## orthorhombic TiZrSi (Cmcm, no. 63)
r²SCAN results
average volume per atom: 17.8 Å³ per atom

## hexagonal KSnSb (P63mc, no. 186)
PBEsol results
average volume per atom: 35.8 Å³ per atom
observed: volume = 35.89 Å³/atom (diffraction)

## orthorhombic AsSI (Pnma, no. 62)
vdW-DF-cx results
average volume per atom: 25.8 Å³ per atom

## trigonal LiScSeS (P3m1, no. 156), (2,2) superlattice
PBEsol results
average volume per atom: 22.0 Å³ per atom

## tetragonal TiGeO4 (I-4m2, no. 119), (1,1) superlattice
rigid-ion Morse (force field) results
average volume per atom: 10.8 Å³ per atom

## LaThAg4 (P6/mmm), 1 + 1 superlattice
r²SCAN results
average volume per atom: 23.7 Å³ per atom

## trigonal SrZn2N2 (P-3m1, no. 164)
PBE results
average volume per atom: 13.8 Å³ per atom

## rhombohedral YAlO3 (R-3c, no. 167)
SevenNet-0 (machine-learned potential) results
average volume per atom: 10.4 Å³ per atom
observed: YAlO3 (P63/mmc): volume = 12.34 Å³/atom (diffraction)

## CaLa (P4/nmm), 2 + 2 superlattice
PET-MAD-S 1.6 (machine-learned potential) results
average volume per atom: 39.2 Å³ per atom

## hexagonal ZrTiCl2F2 (P-6m2, no. 187), (1,1) superlattice
LDA results
average volume per atom: 19.9 Å³ per atom

## tetragonal NaAgO (P-42m, no. 111), (2,2) superlattice
r²SCAN results
average volume per atom: 19.0 Å³ per atom
observed: NaAgO (I-4m2): volume = 17.37 Å³/atom (diffraction)

## trigonal CoCu (P-3m1, no. 164)
EAM (force field) results
average volume per atom: 11.5 Å³ per atom

## trigonal TaNbC (P3m1, no. 156)
SevenNet-0 (machine-learned potential) results
average volume per atom: 14.2 Å³ per atom

## orthorhombic Cd2ZnSe2Te (Imm2, no. 44)
Stillinger-Weber (force field) results
average volume per atom: 27.9 Å³ per atom

## hexagonal MoSiC2 (P63mc, no. 186)
PBEsol results
average volume per atom: 11.5 Å³ per atom

## orthorhombic Al3PSbAs (Pmm2, no. 25), (2,2) superlattice
MACE-MPA-0 (machine-learned potential) results
average volume per atom: 24.2 Å³ per atom